DFT results

At the DFT (PBEsol) level, MgInAlO<sub>4</sub> [Imma] shows a length of lattice vector a of 5.920 Å, a b-axis length of 6.126 Å and a lattice constant c of 8.605 Å.
In the lab, Si2N2O (Cmc21) shows a = 8.891, b = 5.478, c = 4.83 Å (diffraction, on the paper's own axes) and a density of 2.81 g/cm³ (orthorhombic, theoretical (full) density). At the DFT (PBE) level, Si2N2O [Cmc21] shows a length of lattice vector a of 8.963 Å, a b-axis length of 5.549 Å, a lattice constant c of 4.897 Å, a density ρ of 2.732 g cm⁻³, a mean NN distance of 1.677 Å and a minimum nearest-neighbour distance of 1.639 Å.
According to DFT (PBE), In substituting for Ge (site 2 of 4) in PdNi7Ge4Si4 [Pm] (25% In) has a length of lattice vector a of 5.907 Å, a b-axis length of 3.369 Å, a lattice constant c of 11.06 Å, a mean distance between the dopant and its 8 nearest neighbours of 2.669 Å and a relative change in mean atomic volume of 3.044 %.
According to DFT (PBEsol), an O atom occupying a N lattice site (site 1 of 5) in ordered Ga<sub>0.2</sub>Al<sub>0.8</sub>N [R3m] (20% O-doped) has a length of lattice vector a of 3.094 Å, a lattice constant c of 42.03 Å, a mean distance between the dopant and its 4 nearest neighbours of 2.100 Å and a relative change in mean atomic volume of 8.936 %.